compound & symmetry & system & method & volume [Å³/atom] & experiment \\
\hline
ScZnAlO4 & Imma & - & PET-OMat-S (machine-learned potential) & 11.0 & - \\
Al4 In2 N5 P1 & #156 & - & DFT-LDA & 13.2 & - \\
Sb1 Sr1 Ti1 & #139 & - & DFT (PBEsol) & 26.7 & - \\
B3 AlSb & - & (110)-plane biaxial strain: +1.6% & PET-OMat-S (machine-learned potential) & 30.9 & unstrained AlSb (F-43m): volume = 28.86 Å³/atom (diffraction) \\